At the HSE06 level, Ni substituting for Pt (site 3 of 4) in HfPt9Zn2 (space group P4/mmm) (1 in 18) shows a substitution energy E$_{sub}$ of 0.52 eV.
According to r²SCAN+D3(BJ)-ATM, a free-standing 2D crystal of monoclinic HfVS$_2$Se$_2$ (space group Cm) (1 layer) has a density of states N(E) averaged over approximately E$_F$ ± 0.2 eV of 0.258 states/eV per atom, a spin polarisation in the vicinity of the Fermi level of 64.54 % and a maximum site-projected spin moment of 1.343 μ_B.
According to r2SCAN, the (001) face of tetragonal Ta$_4$Nb (space group I4/m) (6.6 Å film) has a density of states N(E) averaged over approximately E$_F$ ± 0.2 eV of 1.231 states/eV per atom.
At the r2SCAN level, tetragonal Fe$_8$Co (space group I4/mmm) shows a magnetization M of 2.56 Bohr magnetons per atom.
At the HISS level, Nb substituting for Ti in CaTiSb2 (space group R-3m) (1 in 7) shows a density of states N(E) averaged over approximately E$_F$ ± 0.4 eV of 0.268 states/eV per atom.
At the rVV10 level, a S dopant on a Se site (site 2 of 4) in orthorhombic Mo$_3$VSe$_8$ (space group Pmm2) (12.5% S) shows a density of states N(E) averaged over approximately E$_F$ ± 0.4 eV of 0.393 states/eV per atom.
At the PBEsol level, the (110) face of orthorhombic LaY$_3$In$_2$ (space group Pmc2$_1$) (4.7 Å film) shows an E$_{vac}$ − E$_F$ of 3.42 eV.
At the r2SCAN level, a neutral vacant Al site (site 2 of 3) in tetragonal RuCu$_4$Al$_{10}$ (space group I4/mmm) (30-atom cell, from the pure elements) shows an E$_f$ of 2.19 eV.
At the HSE06 level, Se substituting for C in Ti2GaC MAX phase (space group P63/mmc) (1 in 8) shows a substitution energy E$_{sub}$ of 2.47 eV.
According to LDA, neutral O at an interstitial site in cubic TiAl$_7$ (space group Fm$\bar{3}$m) (32-atom cell, Al-rich) (remark: doubtful: it includes the strain energy of another functional's geometry) has an E$_f$ of -4.14 eV.
According to LDA, TiPd2 (space group I4/mmm) has a density of states N(E) averaged over approximately E$_F$ ± 0.4 eV of 0.633 states/eV per atom.
According to r2SCAN, SrCoGe2O6 (space group C2/c) has a maximum site-projected spin moment of 2.662 μ_B.
At the rev-vdW-DF2 level, cubic CrCo$_3$ (space group Pm$\bar{3}$m) shows a magnetization M of 0.01 Bohr magnetons per atom.
According to PBEsol, In2Ti2O7 (space group C2/m) has an incompressibility of 135 GPa.
According to PBEsol, tetragonal Ba$_2$Zn$_3$GaSn$_4$ (space group P$\bar{4}$m2) has a mean atomic volume of 25.1 A^3/atom.
According to PBEsol, B20 MnSi (space group P2$_1$3) has a mean atomic volume of 11.2 A^3/atom. Measurements on it find a volume of 11.84 Å³/atom (diffraction).